[r²SCAN] permingeatite (Cu3SbSe4): absorption cross section per unit volume of a small sphere in water from 400 to 700 nm = 13 μm²/μm³, absorption cross section per unit volume of a small sphere in water from 700 to 1350 nm = 8.4 μm²/μm³
[r²SCAN] Al2NiTa3N (Fd-3m, cubic): interband imaginary permittivity ε″ at 0.5 eV = 71, interband imaginary permittivity ε″ at 0.75 eV = 51, interband imaginary permittivity ε″ at 1 eV = 45, interband imaginary permittivity ε″ at 1.25 eV = 26, interband imaginary permittivity ε″ at 1.5 eV = 20, interband imaginary permittivity ε″ at 2 eV = 21
[r²SCAN] In3Pt2NiCe3 (P-62m, hexagonal): average volume per atom = 22.5 A^3/atom
[r²SCAN] PdZr3 (Pm-3n, cubic): formation enthalpy = -0.29 eV/atom
[r2SCAN+rVV10] PuK2CsI6 (R3, rhombohedral): absolute local spin moment on Pu including SOC = 4.76 μB, spin contribution to the total magnetic moment with SOC = 4.86 μB per formula unit
[r2SCAN+U] K2Ni2TeO6 (C2/m): NN Te–O separation = 1.95 Å, NN Ni–O separation = 2.10 Å, NN K–O separation = 2.66 Å
[HSE] TiPaLiS4 (Imma, orthorhombic): theoretical band gap E_g = 0.42 eV
[r²SCAN] HfH2Se (R3m, rhombohedral): theoretical smallest direct gap = 0.97 eV, theoretical band gap with SOC = 0.69 eV
[r2SCAN+U] natisite-type lithium vanadyl silicate: incompressibility = 114 GPa; vs experiment: bulk modulus 99 GPa (single crystal, 295 K, high-pressure single-crystal XRD to 8.5 GPa)
[r²SCAN] PbGaO4B (Pnma, orthorhombic): energy offset between the first and second valence bands = 0.25 eV
[HSE] FeTi3V2P6O24 (R3, rhombohedral): theoretical band gap E_g = 0.99 eV
[r²SCAN] BiScSbO6 (P-31c): average volume per atom = 12.9 A^3/atom